[HSE] Sr4Mg3Ag, (110) surface slab, about 11 Å thick (on the ordered crystal's own axes), with Ca for the outermost Sr: calculated E_gap = 0.00 eV
[HSE12s] LiSrZnF6 (space group P312), (11-20) face, 7.7 Å film: calculated E_gap = 0.00 eV
[r²SCAN] Ti5Ir6Zn (space group Immm), (001) face, 18.5 Å film: E_surf = 2.57 J/m2
[r²SCAN] LaNiGe2 (space group Pnma), (001) surface, 10.5 Å film: E_surf = 1.23 J/m2
[SCAN] AlGa3S4F4 (space group P3m1) (remark: doubtful: it includes the strain energy of another functional's geometry): E_f = -1.75 eV/atom
[PBEsol+SOC] wolframite InTaO4 (space group P2/c), Ge substituting for Ta, 1 in 4: cell spin magnetic moment = 0.999 μ_B, maximum local spin moment = 0.261 μ_B, max. abs. orbital moment on a single atom = 0.001 μ_B
[GGA-PBEsol] Ag5Cu4 (space group I4/mmm), substitutional Ni on the Cu site (8-fold site), 12.5% Ni: N(E) within ~0.4 eV of E_F = 0.334 states/eV per atom
[r²SCAN] WRu5 (space group P-62m), (10-10) surface, 4.1 Å film: nearest-neighbor distance averaged over all atoms = 2.492 Å, slab thickness between the outermost nuclei = 2.506 Å, minimum nearest-neighbour distance = 2.463 Å
[PBEsol+D3(BJ)] MgCdZnSe3 (space group P3m1): calculated largest energy gap near the Fermi level = 0.936 eV, calculated occupied-unoccupied gap = 0.936 eV
[r²SCAN] RbK4F5, (110) surface slab, about 11 Å thick ({321} on the underlying cubic axes), with Tl for the outermost K: EA = 1.08 eV
[HISS] FePt2 (space group I41/amd), (001) face, 17.2 Å film: calculated E_gap = 0.00 eV
[HSE] MnPtCuAl (space group F-43m), (110) face, 6.4 Å film: N(E) within ~0.2 eV of E_F = 0.278 states/eV per atom, spin polarisation near the Fermi level = -12.64 %, maximum local spin moment = 4.416 μ_B
[SevenNet-l3i5 (machine-learned potential)] Co21Ni2Pt (space group Immm): volume = 11.1 Å3/atom
[mTASK] Sc2InGa4AlAs8 (space group Pm): calculated E_gap = 1.37 eV
[r²SCAN] YCo2Si2 (space group I4/mmm): lattice parameter a = 3.854 Å, c-axis length = 9.720 Å; vs experiment: a = 3.888, c = 9.734 Å (powder, X-ray diffraction)
[r²SCAN] TaRh (space group P4/mmm), (101) face, 13.7 Å film: N(E) within ~0.2 eV of E_F = 0.635 states/eV per atom